Simulation summary

| Crystal | Symmetry | Case | Functional | Result |
|---|---|---|---|---|
| RbAgF3 | I4/mcm | - | DFT-r2SCAN | bulk modulus K 59 GPa |
| Cu2ZnTiS4 | I-42m | - | DFT-r2SCAN | magnetic moment 0.00 μB/atom |
| ScTiO3 | R-3 | no spin | DFT-r2SCAN | D_calc 4.25 g/cc; E_coh per atom 6.87 eV/atom; density of states at the Fermi energy 0.807 per eV per atom |
| Ti4CoC3 | P6_3/mmc | - | DFT-r2SCAN | E_f -0.73 eV/atom |
| K2NiCl6 | P-3m1 | - | r2SCAN+rVV10 | magnetic moment 0.00 μB/atom |
| TlAuS2 | P2/c | - | r2SCAN+rVV10 | volume 25.3 Å^3/atom |
| AgBaGdTe3 | Cmcm | - | r2SCAN+rVV10 | calculated minimum direct band gap 1.37 eV |
| phosphoryl nitride | I2_12_12_1 | no spin | DFT-r2SCAN | volume 12.4 Å^3/atom |
| LiBaSb | P6_3/mmc | - | HSEsol | calculated minimum direct band gap 1.35 eV; calculated band gap with SOC 0.95 eV; D_calc 4.76 g/cc; signed distance to the hull of all other phases (positive above) -67 meV/atom |
| VMoRe2 | Fm-3m | no spin | DFT-r2SCAN | D_calc 14.82 g/cc; E_coh per atom 6.53 eV/atom; density of states at the Fermi energy 0.88 per eV per atom |
| K3U4O12 | P4mm | pH: 7 | a Pourbaix diagram (r2SCAN+U, with tabulated energies of ions and oxides) | ΔG_pbx (pH 7, 1.23 V) 0.18 eV/atom; dissolved plus gaseous atom fraction on an O- and H-free basis (pH = 7, E = 1.23 V) 43 % |
| K2MnPF | P4/nmm | - | DFT-r2SCAN | site magnetic moment (max.) 3.80 Bohr magnetons; J_s 0.00 T; min(E_non-FM) − E_FM -524 meV per magnetic atom |
| Pb2SnF6 | C2/c | - | DFT-r2SCAN | D_calc 6.56 g/cc; E_coh per atom 4.01 eV/atom |
| MgSiAsP | I2_12_12_1 | - | r2SCAN+rVV10 | volume 21.9 Å^3/atom |
| disodium trisilicate | Cmc2_1 | - | DFT-r2SCAN | D_calc 2.43 g/cc; signed distance to the hull of all other phases (positive above) 6 meV/atom; E_coh per atom 5.80 eV/atom |
| FeGaAs2 | I-42d | - | DFT-r2SCAN | magnetic moment 0.00 μB/atom |
| TlSbTe2 | R-3m | - | DFT-PBE | E_f -0.23 eV/atom |
| HfTaIr6 | P4/mmm | - | DFT-PBE | magnetic moment 0.00 μB/atom |
| Na4CuF5 | R-3m | - | DFT-PBEsol | D_calc 3.18 g/cc |
| K2NaSb | P4_2/mmc | - | DFT-HSE06 | calculated minimum direct band gap 1.22 eV |
| MgNiRh2B | P4/mmm | - | DFT-r2SCAN | volume 12.7 Å^3/atom |
| CrNiP | P-62m | double counting: fixed, kelvin: 600 | PBEsol+DMFT at 600 K with a fixed double counting | relative DMFT spectral weight of the magnetic ions at the poorer gap edge (taken as 0 for no gap or a gap set by a wide band) 0.0 % |
| CsNbTeO6 | Imma | - | DFT-PBE | D_calc 5.23 g/cc; signed distance to the hull of all other phases (positive above) -71 meV/atom; E_coh per atom 5.07 eV/atom |
| KCu4Br5 | I-4 | - | r2SCAN+rVV10 | E_f -0.59 eV/atom |